Simulation summary

| crystal | space group | functional | remark | ΔH_f [eV atom⁻¹] | experimental value |
|---|---|---|---|---|---|
| TiMoN2 | P-3m1 | DFT (PBE) | doubtful: it includes the strain energy of another functional's geometry | -0.98 | - |
| Sr4HfZr3O12 | P4/m | DFT (PBEsol) | - | -3.43 | - |
| Ca2ZnN2 | I4/mmm | DFT (PBEsol) | - | -0.77 | formation enthalpy = -378.9 kJ/mol, or -0.7854 eV/atom (powder, high-temperature oxide melt drop solution calorimetry) |
| NbMoS3 | P21/m | r2SCAN meta-GGA | - | -1.07 | - |
| VSnS2Se2 | Pm | PBE+D3(BJ) | - | -0.54 | - |
| BaSiO3 | P212121 | DFT (PBEsol) | - | -3.04 | formation enthalpy = -1618 kJ/mol, or -3.3539 eV/atom (298 K) |
| Mo3Se5Te | Cm | optB86b-vdW | doubtful: it includes the strain energy of another functional's geometry | -0.60 | - |
| Hf3CN2 | Immm | DFT (PBEsol) | - | -1.64 | - |
| In2GaAl3P6 | Cm | PET-OMat-S+D3(BJ) (machine-learned potential) | - | -0.40 | - |
| Cd4Mg4Se3Te5 | Pm | r2SCAN meta-GGA | - | -0.91 | - |
| Al8Sb7As | Fmm2 | PET-OMAD-S (machine-learned potential) | - | -0.15 | - |
| Bi3SbTe6 | Cm | SevenNet-0+D3(BJ) (machine-learned potential) | - | -0.22 | - |
| CuSnO2 | P4mm | r2SCAN+D3(BJ) | - | -0.93 | - |
| MgZnF4 | P-421m | SevenNet-l3i5 (machine-learned potential) | - | -2.96 | - |
| InGaAl2N4 | Pm | DFT-LDA | doubtful: it includes the strain energy of another functional's geometry | -1.18 | - |
| BaSi2 | I41/amd | DFT (PBE) | - | -0.33 | BaSi2 (Pnma): formation enthalpy = -140 kJ/mol (powder, Knudsen effusion vapour pressures) |